Computed values

Formula, Symmetry, System, experimental value, Method, Remark, Result
In₃GaP₄, Cm, -0.5% strain applied along the [001] axis, "In0.75Ga0.25P (P63mc): band gap 1.6 eV (nanostructure, 10 K, photoluminescence assigned to band-to-band emission)", HSE06@PBE, -, computed band gap E_g 1.34 eV
Mg₂Hf₃O₈, P6₃mc, -, -, r²SCAN+rVV10, -, electron effective mass 1.52 m₀
Y₂Sc₄InN₇, I4mm, "+1.5% shear, axes [100] and [001]", -, PBEsol, -, ΔE vs. the undeformed cell 1.150 meV/atom; shear stress σ_s 1.993 GPa
Ti₃V₂C₂N₃, R3m, -, -, PET-OMat-S (machine-learned potential), -, minimum optical phonon frequency ω_min at the Γ point (imaginary modes negative) 106.8 cm^-1
Na₂HgO₂, I4/mmm, "+3.6% shear, axes [100] and [001]", -, PET-OMat-S (machine-learned potential), without LO-TO splitting, highest optical phonon frequency at Γ 611 cm^-1
Ta₅C₃, P6₃/mcm, -, -, PBE, -, electronic density of states near the Fermi level (within about 0.4 eV) 0.512 states/eV per atom
Ti₂Si₃C₅, R3m, -, -, r2SCAN, -, formation energy per atom -0.29 eV atom⁻¹
Ga2AlAs3, P3m1, "+2.4% biaxial strain in the (0001) plane, other dimensions held", -, GLLB-SC, -, hole conductivity effective mass (directional harmonic mean) 0.194 m₀
HfTiSi₄, P2/c, -, -, BLYP, -, computed band gap E_g 0.00 eV
In₂GaSb₃, Imm2, +1.2% strain applied along the [100] axis, -, PET-OMat-S (machine-learned potential), -, minimum optical phonon frequency ω_min at the Γ point (imaginary modes negative) 39.60 cm^-1
InAlSe3, C2/m, +1.5% uniaxial strain along [100], -, PBEsol, -, "ΔE vs. the undeformed cell 0.603 meV/atom; uniaxial stress (+ tensile, − compressive) 0.552 GPa"
TlGaTe₂ (thallium gallium telluride), -, "two-dimensional crystal, -0.75% in-plane uniaxial strain perpendicular to the shortest lattice vector", -, PBEsol, -, computed band gap E_g 0.59 eV
ZrGe₃O₈, P2/m, -, -, rigid-ion Morse (force field), -, mean atomic volume 10.2 Å3/atom
layered LiTiO₂, -, "uniaxial [11̄00] strain of +1.6%, laterally clamped", -, PBEsol, -, "DOS at the Fermi level 0.402 states/eV per atom; Fermi-surface average of v_F 4.262 10⁵ m/s; ΔE vs. the undeformed cell 2.097 meV/atom; uniaxial stress (+ tensile, − compressive) 5.061 GPa"
Li₂Ca₂AsSb, P4mm, -, -, PET-OMat-S (machine-learned potential), -, minimum optical phonon frequency ω_min at the Γ point (imaginary modes negative) -147.4 cm^-1
GeSi2, Imma, -, -, GW (G0W0@PBEsol), -, computed lowest direct band-gap energy E_dir 1.406 eV
Ti4CrC5, R-3m, -0.5% biaxial strain in the (0001) plane, -, PBE, -, unit cell dimension a 3.008 angstrom; c-axis lattice parameter 37.18 angstrom; ρ_calc 5.188 g/cm^3; ⟨d_NN⟩ 2.122 angstrom; shortest Cr–X distance (X in the first shell) 2.070 angstrom; largest Cr–ligand distance in the first coordination shell 2.070 angstrom
3R-MoSSe, R3m, -, -, LAK, doubtful: it includes the strain energy of another functional's geometry, formation energy per atom -0.77 eV atom⁻¹
NdNi₃C, Pm3̄m, -, -, SevenNet-l3i5 (machine-learned potential), -, minimum optical phonon frequency ω_min at the Γ point (imaginary modes negative) -116.0 cm^-1
L11 PtCu, R-3m, -1% biaxial strain in the (0001) plane, -, EAM (force field), -, ΔE vs. the undeformed cell 2.717 meV/atom; average in-plane stress (σ_xx + σ_yy)/2 (tensile > 0) -3.451 GPa
InScAl₂N₄, Cm, -, -, PBEsol, -, mean atomic volume 12.6 Å3/atom
Sn₃MgO₄, P4mm, -, -, PBE+D3(BJ), -, ρ_calc 5.372 g/cm^3; ⟨d_NN⟩ 2.088 angstrom; unit cell dimension a 5.420 angstrom; c-axis lattice parameter 4.676 angstrom; average nearest-neighbor distance at the 4-coordinate Mg site 2.003 angstrom
LiAg₃Cl₄, C2/m, biaxially strained by -1.5% in the (001) plane, -, PBE, -, electron effective mass 0.31 m₀
CaPb₂V₂O₇, Cmc2₁, -, -, PBE+U, -, net magnetic moment μ 0.00 μB/atom
TaNb3C4, R-3m, -, -, r2SCAN, -, mean atomic volume 11.2 Å3/atom
LaRhGe₃, I4mm, "+2.4% (110) biaxial strain, out-of-plane dimension fixed", -, PBEsol, -, electronic density of states near the Fermi level (within about 0.2 eV) 0.326 states/eV per atom; ΔE vs. the undeformed cell 16.33 meV/atom; average in-plane stress (σ_xx + σ_yy)/2 (tensile > 0) 5.293 GPa
Ta3Nb2VN6, P-6, -1% uniaxial strain along [0001], -, PBEsol, -, "electronic density of states near the Fermi level (within about 0.4 eV) 0.157 states/eV per atom; ΔE vs. the undeformed cell 2.119 meV/atom; uniaxial stress (+ tensile, − compressive) -6.339 GPa"
Hg3SnSe2Te2, Pmmm, -, -, rSCAN, doubtful: it includes the strain energy of another functional's geometry, formation energy per atom -0.16 eV atom⁻¹
Hg₂SeTe, R3m, -, -, Stillinger-Weber (force field), -, mean atomic volume 30.8 Å3/atom
FeCoAl₂, Pmc2₁, -, -, vdW-DF-cx, -, net magnetic moment μ 0.55 μB/atom
Cd₂SSe, P4/mmm, -1.6% strain applied along the [001] axis, -, PBEsol, -, unit cell dimension a 3.924 angstrom; c-axis lattice parameter 5.444 angstrom; ρ_calc 6.654 g/cm^3; ⟨d_NN⟩ 2.722 angstrom; shortest Se–X distance (X in the first shell) 2.722 angstrom; largest Se–ligand distance in the first coordination shell 2.775 angstrom
SrPbNb₂O₆, P4/mmm, biaxially strained by +1% in the (001) plane, -, PBE, -, mean atomic volume 13.7 Å3/atom